Computed values

Within DFT-PBEsol, ScAlN2 (space group P3m1) is found to have a min. optical phonon freq. at Γ (imag. as negative) of 207.1 1/cm, a one-third of the trace of the high-frequency dielectric tensor of 5.936, a directionally averaged long-wavelength refractive index of 2.436 and a birefringence Δn (n_e − n_o) of -0.003.
Within DFT-PBEsol, Si2N2O (space group Cmc2_1) is found to have a unit cell dimension a of 8.931 angstrom, a lattice constant b of 5.521 angstrom, a lattice constant c of 4.868 angstrom, a theoretical density of 2.773 g/cm3, an average nearest-neighbour interatomic distance of 1.671 angstrom and a shortest Si–X distance (X in the first shell) of 1.633 angstrom. In the lab, it shows a = 8.871, b = 5.491, c = 4.85 Å (diffraction, on the paper's own axes) and a density of 2.84 g/cm³ (sinoite, calculated density).
Within PET-OMat-S (machine-learned potential), Na2Re2AsP (space group P4mm) ((001) in-plane biaxial strain of +1.5%) is found to have an average volume per atom of 19 Å^3/atom.
Within HSE06@PBE, CdTeMoO6 (space group P-421m) (+2% biaxial strain in the (001) plane) is found to have a calculated energy gap of 4.8 eV. Experiment gives unstrained CdTeMoO6 (tetragonal, P-421m) a band gap of 3.59 eV.
Al4P2AsSb (space group Pmm2) (+2% strain along [010], no Poisson relaxation) was studied in DFT-r2SCAN, where its calculated lowest direct bandgap equals 0.930 eV.
zinc-blende HgSe (under biaxial strain of +2.4% in the (111) plane, other dimensions fixed) was studied in DFT (LDA), where its min. optical phonon freq. at Γ (imag. as negative) equals 120.9 1/cm.
ordered Sn0.25Si0.75 (space group P3m1) was studied in rSCAN, where its calculated energy gap equals 0.2 eV.
Li2NbBiO6 (space group R-3) (under biaxial strain of +2.4% in the (0001) plane, other dimensions fixed) was studied in DFT-PBEsol, where its strain-induced change in total energy equals 9.953 meV atom⁻¹ and its mean in-plane normal stress in the tension-positive convention equals 6.144 GPa.
Tl2Ga2SbBi3 (space group Pm) was studied in DFT-PBE, where its density of states N(E) averaged over approximately E_F ± 0.2 eV equals 0.480 states/eV per atom.
Within DFT-PBE, ZrPtSi (space group F-43m) is found to have an average volume per atom of 19 Å^3/atom. In experiments on ZrPtSi (Pnma), the volume is 16.17 Å³/atom (295 K, diffraction).
In3Sn (space group Pmmn) was studied in DFT (LDA), where its density of states N(E) averaged over approximately E_F ± 0.2 eV equals 0.511 states/eV per atom.
Within DFT-PBE, HfGeSi2O8 (space group I-4m2) (remark: without LO-TO splitting) is found to have a highest Γ-point phonon frequency of 1038 1/cm.
Within DFT-HSE06, PtGe2Se3 (space group Immm) is found to have a calculated energy gap of 0.0 eV.
Within DFT-PBEsol, Ga4AlP4As (space group Imm2) ((001) in-plane biaxial strain of -1.6%) is found to have a unit cell dimension a of 3.819 angstrom, a lattice constant b of 3.820 angstrom, a lattice constant c of 27.80 angstrom, a theoretical density of 4.133 g/cm3, an average nearest-neighbour interatomic distance of 2.355 angstrom and a shortest Al–X distance (X in the first shell) of 2.357 angstrom.
Pd3Cd3Al2 (space group Pmm2) was studied in DFT-r2SCAN, where its density of states N(E) averaged over approximately E_F ± 0.2 eV equals 0.317 states/eV per atom.
C (space group Fd-3m) was studied in GFN1-xTB (tight binding), where its G_VRH equals 508.3 GPa, its polycrystalline Young's modulus (Hill) equals 1156 GPa, its elastic constant C11 equals 1068 GPa, its elastic constant C12 equals 261.2 GPa and its elastic constant C44 equals 593.3 GPa. When C (Fd-3m) is measured, the shear modulus is 540 GPa (diamond), the Young's modulus is 1000 GPa (diamond, type IIa), the C11 is 1076.4 GPa (cubic, 298 K), the C12 is 126.6 GPa (295 K, resonant ultrasound spectroscopy) and the C44 is 576 GPa (cubic, single crystal).
Within DFT-PBEsol, In3GaPAs3 (space group Pmm2) (under biaxial strain of -3% in the (001) plane, other dimensions fixed) is found to have a strain-induced change in total energy of 21.02 meV atom⁻¹ and a mean in-plane normal stress in the tension-positive convention of -4.591 GPa.
vacancy-ordered double perovskite Cs2TeCl6 ([110] axis strained uniaxially by -1.5%) was studied in DFT-PBEsol, where its min. optical phonon freq. at Γ (imag. as negative) equals 42.47 1/cm, its one-third of the trace of the high-frequency dielectric tensor equals 3.414 and its directionally averaged long-wavelength refractive index equals 1.848.
ordered Sn0.5Ge0.25Si0.25 (space group P-4m2) (under biaxial strain of +1% in the (001) plane, other dimensions fixed) was studied in MACE-MPA-0 (machine-learned potential) (remark: without LO-TO splitting), where its highest Γ-point phonon frequency equals 284 1/cm.
Within DFT-PBEsol, SrAl2HfO6 (space group R32) is found to have an average volume per atom of 10 Å^3/atom.
Within DFT-PBE, CuAlW2O8 (space group P2) (remark: doubtful) is found to have a hole effective mass (harmonic mean over directions) of 1.958 mₑ.
Within DFT-PBE, LuScFe4O8 (space group C2/m) (remark: not the ground state; doubtful: it includes the strain energy of another functional's geometry) is found to have a ΔH_f of -2.0 eV atom⁻¹.
dhcp Al (space group P6_3/mmc) (initialized in the P63/mmc phase) was studied in DFT (LDA), where its average volume per atom equals 16 Å^3/atom. When Al (Fm-3m) is measured, the volume is 16.60 Å³/atom (diffraction).
Within DFT-PBEsol, V3GeN (space group Cmcm) is found to have an average volume per atom of 12 Å^3/atom.